DFT results

According to HSE06 hybrid DFT, Li₂SnI₄ (No. 1) (P1 atomic arrangement with 62% mixed pairs) (remark: doubtful: it includes the strain energy of another functional's geometry) has an energy relative to the C2/m ordering of -2.894 meV/atom.
At the HSE06 hybrid DFT level, VCoGe (No. 129) shows a theoretical band gap of 0.00 eV.
At the MACE-MPA-0 (machine-learned potential) level, RbAg2AuS2 (C2/m) (C2/m order with 33% unlike pairs) shows a polycrystalline transverse sound velocity of 0.897 km s⁻¹ and an elastic Debye temperature θ_D of 95.57 K.
According to DFT (PBEsol), Ge2SiN4 (Fd-3m) (-0.75% biaxial strain in the (001) plane) has an average volume per atom of 9.3 Å³ per atom.
According to r2SCAN+D3(BJ), NiO₂ (No. 186) (remark: doubtful) has a lattice parameter c of 8.785 Å.
According to DFT (PBEsol), AgCu₂AsSe₄ (No. 121) (keeping the AgCu₂SbSe₄ lattice) has a c33 of 65.88 GPa, a c44 of 27.12 GPa, an isotropic Poisson ratio (VRH) of 0.322, a longitudinal wave velocity of the polycrystalline aggregate of 3.772 km s⁻¹, a polycrystalline transverse sound velocity of 1.933 km s⁻¹ and an elastic Debye temperature θ_D of 225.0 K.
At the r2SCAN meta-GGA level, MgZn₃S₃Te (No. 160) shows a hole conductivity effective mass (directional harmonic mean) of 0.418 m₀.
According to rVV10, BiSb3S3 (R-3m) has an average volume per atom of 28.0 Å³ per atom.
At the DFT (PBEsol) level, antifluorite K₂OsBr₆ (ε_[111] = +1%, uniaxial) shows an average volume per atom of 29.6 Å³ per atom. In the lab, unstrained K2OsBr6 (Fm-3m) shows a volume of 30.35 Å³/atom (diffraction).
According to SCAN, Ni₂CuIn₂ (No. 164) ((0001)-plane biaxial strain: +3%) has an average DOS within approximately ±0.2 eV of the Fermi level of 0.580 states/eV per atom.
At the PBE0 level, InGaAl₂P₂SbAs (No. 8) ((010)-plane biaxial strain: -2%) shows a theoretical band gap of 1.43 eV.
At the r2SCAN meta-GGA level, Ag₂CdSiS₂Se₂ (No. 5) ((001)-plane biaxial strain: -0.8%) shows an average volume per atom of 23.7 Å³ per atom.